Calculated properties

Calculations on CaLaGaSn [Amm2] with PET-OMat-S (machine-learned potential) yield a K_0 of 45 GPa.
With rVV10, we obtain for Sr3Bi2Se4Te2 [#166] (lattice parameters set to Sr3Bi2S4Te2 values) a K_0 of 58 GPa.
With DFT-LDA, we obtain for Fe2Co3Ga [#12] a density of electronic states g(E) within roughly 0.2 eV on either side of the Fermi level of 0.877 states/eV per atom, a spin polarization around the Fermi energy of -50.12 % and a maximum local spin moment of 2.444 Bohr magnetons.
Calculations on YAlN2 [#12] with r²SCAN yield a volume per atom of 11.8 Å3/atom.
With HSE, we obtain for YLa2O4Cl [P4/mmm] (remark: doubtful) a harmonic mean of the directional hole effective masses of 1.726 m_e.
Calculations on Cd4Sn2S3Te3 [P3m1] with PET-OMAD-S (machine-learned potential) yield a formation energy per atom of -0.36 eV per atom.
With HSE, we obtain for PtAg3 [#221] ([001], [110] shear strain component = +1.2%) a calculated bandgap energy of 0.00 eV.
With TM, we obtain for CuAsTe [Pbcn] (remark: doubtful: it includes the strain energy of another functional's geometry) a formation energy per atom of 0.07 eV per atom.
Calculations on Sr4In2Zn6Sn3Ge5 [#42] with HSE yield a volume per atom of 23.5 Å3/atom.
With GGA-PBEsol, we obtain for Al4B3P7 [#44] a calculated lowest direct band-gap energy E_dir of 0.729 eV.
With GW (G0W0 from r²SCAN), we obtain for LaSiO [#166] a calculated lowest direct band-gap energy E_dir of 1.396 eV and an optical transition energy (median) of 4.179 eV.
With HSE, we obtain for Ta4InC2As [#187] a density of electronic states g(E) within roughly 0.2 eV on either side of the Fermi level of 0.321 states/eV per atom, an arithmetic mean of the Voigt and Reuss shear moduli of 118.1 GPa, a Young's modulus E in the Hill approximation of 297.8 GPa, an elastic stiffness c11 of 339.7 GPa, an elastic stiffness c12 of 91.43 GPa and an elastic stiffness c13 of 171.9 GPa.
Calculations on MgHg3SeSTe2 [#8] with MACE-MPA-0 (machine-learned potential) (remark: without LO-TO splitting) yield a highest phonon wavenumber at q = 0 (without LO–TO splitting) of 262 1/cm.
Calculations on Mg3HgS4 [#25] with r²SCAN (remark: doubtful) yield a harmonic mean of the directional hole effective masses of 0.906 m_e.
With r²SCAN, we obtain for ZrGe2Si3N8 [Cc] a ⟨d⟩ from the Zr site to its 4 NNs of 2.035 Å.
With r²SCAN, we obtain for ZrTiN2 [C2] a volume per atom of 10.9 Å3/atom.
Calculations on Cs2HI [#127] (-0.5% (001) biaxial strain) with MS2 yield a calculated bandgap energy of 3.39 eV.
Calculations on Au7Cu [#139] with HISS yield a volume per atom of 16.9 Å3/atom.
Calculations on AgCu7O4 [#12] with r²SCAN yield a formation energy per atom of -0.48 eV per atom.
Calculations on demicheleite-(I) (bismuth sulfide iodide) [#62] with DFT-LDA yield a volume per atom of 28.6 Å3/atom. As measured, it has a volume of 29.62 Å³/atom (diffraction).
With GGA-PBEsol, we obtain for ZnSc2O [#166] a K_0 of 108 GPa.
With TASK, we obtain for CsRbSnF6 [#149] an electron band mass of 1.10 m_e.
Calculations on hafnium monoxide (HfO) [#189] with r²SCAN+SOC yield a density of electronic states g(E) within roughly 0.2 eV on either side of the Fermi level of 0.025 states/eV per atom.
With MACE-MPA-0 (machine-learned potential), we obtain for NbW4Mo [#12] a volume per atom of 16.3 Å3/atom.
Calculations on TiFePd2 [#139] with EAM (force field) yield a K_0 of 154 GPa.
With r²SCAN, we obtain for Zn4AlGaO7 [#194] (-3% (0001) biaxial strain) a strain energy per atom of 22.59 meV/atom and a mean biaxial stress (tension positive) of -11.31 GPa.
Calculations on Ba2CoZnO2S2 [#156] with WC yield a net magnetic moment μ of 0.38 μB/atom.
Calculations on Mg2ScCrO6 [#12] with SevenNet-0 (machine-learned potential) yield a volume per atom of 10.7 Å3/atom.
With HSE, we obtain for LaCuV2O7Cl [#123] a net magnetic moment μ of 0.08 μB/atom.
Calculations on Al4AsSb3 [#121] with evGW0@r²SCAN yield a calculated lowest direct band-gap energy E_dir of 1.815 eV.
With GGA-PBEsol, we obtain for Ni2AgS4 [#227] a density of electronic states g(E) within roughly 0.4 eV on either side of the Fermi level of 0.603 states/eV per atom.
With PET-MAD-S 1.6 (machine-learned potential), we obtain for SrLa2Al2Ge4 [#1] (ordered variant in Cm) a volume per atom of 23.5 Å3/atom.